formula  symmetry  system  theory  calculated bandgap energy [eV]  experiment
tetragonal LaOF  -  -  HSE06@PBE  6.98  -
rutile GeO$_{2}$  P4$_{2}$/mnm, No. 136  -1% biaxial strain parallel to (100)  RPBE  1.48  unstrained GeO2 (rutile, P42/mnm): band gap 4.68 eV (10 K, optical absorption)
Zn$_{2}$NCl  P3m1, No. 156  -  r2SCAN+D4  0.32  Zn2NCl (Pna21): band gap 3.21 eV
La$_{3}$TaO$_{7}$  Cmmm, No. 65  ε$_{biax}$ = +1% in the (001) plane, all other strains zero  HSE06@PBE  5.28  unstrained La3TaO7 (orthorhombic weberite, Cmcm): band gap 4.6 eV
LaBiFe2O6  R3  -  PW91  0.00  LaBiFe2O6 (orthorhombic perovskite, Pnma): band gap 2.17 eV (ceramic, UV-Vis-NIR diffuse reflectance)
ordered Hf$_{0.5}$Zr$_{0.5}$Si$_{0.5}$Ge$_{0.5}$O$_{4}$  I$\bar{4}$m2, No. 119  uniaxial [110] strain of +3%, laterally clamped  HSE06@PBE  6.44  -
ordered CdS$_{0.5}$Se$_{0.5}$  P4/mmm, No. 123  [001] axis strained uniaxially by +1.6%  HSEsol  0.23  -
ordered Hf$_{0.5}$Zr$_{0.25}$Ti$_{0.25}$O$_{2}$  C2/m, No. 12  -  r2SCAN0  5.08  -
CdPb3Cu2O6  P4mm  -  r2SCAN meta-GGA  0.00  -
La$_{2}$RuAlO$_{6}$  R$\bar{3}$, No. 148  [0001] axis strained uniaxially by -1%  LDA (VWN)  0.00  -
sillimanite (Al$_{2}$SiO$_{5}$)  -  +3% biaxial strain parallel to (100)  HSE06@PBE  6.61  unstrained Al2SiO5 (Pnma): band gap 9.1 eV (single crystal, XPS valence edge plus core-level electron energy loss onset)
MoSeTe  R3m  +2.25% shear strain between [1-100] and [11-20]  GW (G0W0 from PBE)  0.83  -
Ba$_{2}$SnTiO$_{6}$  P4mm, No. 99  under +4.5% shear between [001] and [100]  GLLB-SC  4.62  -
SnO  Pmn2$_{1}$, No. 31  ε$_{biax}$ = +2.4% in the (010) plane, all other strains zero  HSE06@PBE  2.22  unstrained SnO (P4/nmm): band gap 0.7 eV
PdNiGe2  P21/m  -1.5% biaxial strain in the (010) plane  vdW-DF-cx  0.00  -
Nb$_{4}$VSe$_{8}$  P6$_{3}$/mmc, No. 194  at 8 GPa  HSE06 hybrid DFT  0.00  -
W$_{2}$MoO$_{9}$  Cmmm, No. 65  -  RPBE  0.16  -
TaWC  P3m1  on the lattice of HfWC  DFT (PBE)  0.00  -
Zr$_{2}$Ta$_{2}$WRe  C2/m, No. 12  -  r2SCAN meta-GGA  0.00  -
zinc-blende CdS  F-43m  -  PBE0  2.52  band gap 2.42 eV (sphalerite, 298 K)
In2AlAs3  P3m1  -3.6% uniaxial strain along [11-20]  DFT (PBE)  0.00  -
YScTa$_{2}$O$_{8}$  C2, No. 5  ε$_{biax}$ = +1.5% in the (001) plane, all other strains zero  DFT (PBE)  3.78  -
Ga$_{3}$PAs$_{2}$  P3m1, No. 156  +1.5% biaxial strain parallel to (0001)  GW (G0W0 from PBEsol)  0.92  -
CsGeI2Br  Pmmm  +2% biaxial strain in the (001) plane  DFT (PBEsol)  1.38  -